Computed values

CsHO in Pnma | HISS+SOC | calculated minimum direct energy gap: 6.100 eV
(010) α-IrLi2O3 surface in C2/m, 8.4 Å thick film | HISS+SOC | calculated minimum direct energy gap: 1.526 eV; vs measured: bulk IrLi2O3 (C2/m): band gap = 0.34 eV (optical conductivity onset)
Sb2SeTe2 in P-1, sheet, number of layers: 1 | MS1 | calculated minimum direct energy gap: 0.863 eV; vs measured: bulk Sb2SeTe2 (alloy, R-3m): band gap = 0.38 eV (4.2 K, infrared transmission)
(101) CdFrP surface in P4/nmm, 8.0 Å thick film | BEEF-vdW | calculated minimum direct energy gap: 0.166 eV
(100) F3Li2Rb surface in I4/mmm, 7.7 Å thick film | r2SCAN+D3(BJ)-ATM | calculated minimum direct energy gap: 6.778 eV
AsI6Li2Tl in R-3 | HSE06 hybrid DFT | calculated minimum direct energy gap: 2.687 eV | hole effective mass (harmonic mean over directions): 0.546 m_e
MoSeTe in P6_3mc, sheet, 2-layer stack | HSE06@PBE | calculated minimum direct energy gap: 1.187 eV
(010) Pb4Se2SnTe3 surface in Imm2, 6.3 Å thick film | DFT (PBEsol) | calculated minimum direct energy gap: 0.884 eV